First-principles data

Calculations on the (100) facet of Nb4Au intermetallic [C2/m, No. 12] (20.2 Å film) with HSE06 yield a calculated band gap of 0.00 eV.
Calculations on a (10-10)-oriented Ba3Se2Po surface [P-3m1, No. 164] (12.3 Å film) with HSE06 yield a calculated band gap of 1.76 eV.
With AM05, we obtain for Sr2Al3 intermetallic [Cmcm, No. 63] a calculated band gap of 0.00 eV.
Calculations on ordered Al0.75Ga0.25O [C2, No. 5] with HSE06 yield a calculated band gap of 3.30 eV.
With optPBE-vdW, we obtain for the (11-20) facet of TaNiGa intermetallic [P-6m2, No. 187] (4.1 Å film) a calculated band gap of 0.00 eV.
With B3PW91, we obtain for cadmium magnesium sulfide (CdMg2S3) [Cm, No. 8] a calculated band gap of 3.65 eV.
Calculations on the (110) facet of CuAl5 intermetallic [Pmmm, No. 47] (11.2 Å film) with LDA yield a calculated band gap of 0.00 eV.
Calculations on La2PtPd2 [Immm] with vdW-DF3-opt2 yield a calculated band gap of 0.00 eV.
Calculations on a (110)-oriented ordered Hf0.5Ti0.5Si2 surface [Pmma, No. 51] (7.6 Å film) with PBEsol yield a calculated band gap of 0.00 eV.
Calculations on a (100) surface slab of scandium manganese silicide (ScMnSi) (about 8 Å thick (on the ordered crystal's own axes), with Cr for the outermost Mn) with SOGGA yield a calculated band gap of 0.00 eV.
Calculations on CrIr3 [P63/mmc] with r2SCAN+rVV10 yield a calculated band gap of 0.00 eV.
With PBEsol, we obtain for In5N2As2Sb [R3m] a calculated band gap of 0.00 eV.
With N12, we obtain for a freestanding sheet of PbCdBr2I2 [C2/m, No. 12] (4 layers) a calculated band gap of 2.47 eV.
Calculations on the (010) facet of scandium titanium ruthenium silicide (Sc2TiRu3Si3) [Amm2, No. 38] (11.6 Å film) with HSE06 yield a calculated band gap of 0.00 eV.
Calculations on magnesium sulfide (MgS2) [Pa-3, No. 205] with PBEsol yield a calculated band gap of 2.29 eV.
Calculations on a (100) film of AuCu2In4 (about 11 Å thick (on the ordered crystal's own axes), with Sn for the outermost In) with HSE06 yield a calculated band gap of 0.00 eV.
Calculations on Ta2Mo2CN [P-3m1, No. 164] with HSE06 yield a calculated band gap of 0.00 eV.
Calculations on magnesium cadmium selenide (MgCd2Se3) [P3m1, No. 156] with PBEsol yield a calculated band gap of 0.94 eV.
Calculations on beta-TaNO with TASK yield a calculated band gap of 2.81 eV. Experiment gives TaNO (P21/c) a band gap of 2.4 eV.
With PBEsol, we obtain for the (100) surface of Pb4SnS5 [I4/m] (9.3 Å film) (remark: doubtful: the cells may differ in a second way, such as a distortion that only some of them made, so their differences needn't come from the stated change) a calculated band gap of 0.86 eV. In experiments on bulk Pb0.8Sn0.2S (alloy, Pnma), the band gap is 1.22 eV (295 K, diffuse reflectance).
Calculations on a (110)-oriented rutile-type SiO2 surface (8.9 Å film) with HSEsol yield a calculated band gap of 5.57 eV. Experimentally, bulk SiO2 (P42/mnm) has an optical gap of 8.75 eV (single crystal, 290 K, optical absorption threshold).
Calculations on ordered InSe0.25S0.75 [P1, No. 1] with DD-RSH-CAM yield a calculated band gap of 1.93 eV.
With r2SCAN+SOC, we obtain for a (100)-oriented ThRh2B2C surface [I4/mmm, No. 139] (3.8 Å film) a calculated band gap of 0.00 eV.
Calculations on Li3AsSSe3 [Cm] with PBEsol+D3(BJ) yield a calculated band gap of 1.53 eV.
With r2SCAN, we obtain for Zr2Rh12AlGa [I4/mmm] a calculated band gap of 0.00 eV.
With MS-PBEl, we obtain for a (101) surface slab of platinum gallium silicide (PtGaSi) (about 10 Å thick (on the ordered crystal's own axes), with Sn for the outermost Ga) a calculated band gap of 0.00 eV.
Calculations on the (100) facet of zirconium manganese boride (ZrMn2B2) [I4/mmm, No. 139] (10.1 Å film) with r2SCAN yield a calculated band gap of 0.00 eV.
Calculations on the (110) facet of RhPt intermetallic [I4_1/amd, No. 141] (8.2 Å film) with r2SCAN yield a calculated band gap of 0.00 eV.
With PBEsol, we obtain for the (100) facet of Mg2ScCu intermetallic [I4/mmm, No. 139] (6.7 Å film) a calculated band gap of 0.00 eV.
Calculations on a (11-20) film of YHfP2 (about 8 Å thick (on the ordered crystal's own axes)) with HSE06 yield a calculated band gap of 0.00 eV.
Calculations on Sb2CuCS2 [Cm, No. 8] with optPBE-vdW yield a calculated band gap of 0.00 eV.
With HSEsol+SOC, we obtain for a (11-20)-oriented Hg3S2Se surface [P3m1, No. 156] (6.3 Å film) a calculated band gap of 1.54 eV.